First-principles data

CdI2-type GeI$_{2}$
functional: vdW-DF-cx
formation energy per atom: -0.34 eV atom⁻¹
experiment: formation enthalpy -92 kJ/mol (298 K)

CuLa$_{2}$KTeS$_{3}$ (Cmcm, No. 63)
functional: r2SCAN
average volume per atom: 28.8 A^3/atom

InGeS3 (R-3)
functional: r2SCAN+rVV10
magnetization M: 0.00 μB/atom

PaO$_{5}$I (Pmn2$_{1}$, No. 31)
functional: r2SCAN
ion-clamped dielectric constant: 3.93
wavenumber of the lowest optical phonon at the Γ point: 33 cm^-1
maximum zone-center phonon frequency with LO-TO splitting: 875 cm^-1
mean infrared-active phonon frequency: 140 cm^-1
ionic contribution to the static dielectric constant: 8.6

CsAgMgTe2 (I-4m2)
functional: r2SCAN+rVV10
formation energy per atom: -0.94 eV atom⁻¹

KVO3·H2O (P1)
functional: r2SCAN+rVV10
formation energy per atom: -1.93 eV atom⁻¹

CdNO3Cl (Pc, No. 7)
functional: r2SCAN+rVV10
mass per unit volume: 3.67 g/cm³
energy above the convex hull of competing phases: 44 meV atom⁻¹
energy of cohesion: 3.45 eV atom⁻¹

CeLi$_{8}$O$_{6}$ (R$\bar{3}$, No. 148)
functional: r2SCAN
mass per unit volume: 3.35 g/cm³
energy above the convex hull of competing phases: 16 meV atom⁻¹
energy of cohesion: 4.56 eV atom⁻¹

SrCaPd2H4 (P4mm)
functional: r2SCAN
ρ$_{ph}$(300 K) along the best-conducting direction (r2SCAN): 6.95 μΩ cm

PdFeH$_{2}$ (P$\bar{4}$m2, No. 115)
functional: r2SCAN, from the Fermi surface
average unscreened plasma frequency: 2.82 eV

Ga3Ge3Mo2Te7 (P312)
functional: r2SCAN+rVV10
formation energy per atom: -0.27 eV atom⁻¹

Be$_{7}$SiN$_{6}$ (Pmn2$_{1}$, No. 31)
functional: PBEsol
mass per unit volume: 2.88 g/cm³

ZnInO$_{4}$B (C2/m, No. 12)
functional: r2SCAN
average volume per atom: 10.7 A^3/atom

ZnK4P2 (R-3m, No. 166)
functional: r2SCAN+rVV10
remark: without LO-TO splitting
highest optical phonon frequency at Γ: 422 cm^-1
experiment: highest zone-centre phonon 415 cm⁻¹ (powder, far-infrared absorption)

Al$_{7}$ScMg$_{5}$Si$_{5}$N$_{18}$ (P1, No. 1)
functional: r2SCAN
formation energy per atom: -1.49 eV atom⁻¹

WLi$_{3}$O$_{3}$N (P6$_{3}$mc, No. 186)
functional: r2SCAN
mass per unit volume: 4.99 g/cm³
energy of cohesion: 5.24 eV atom⁻¹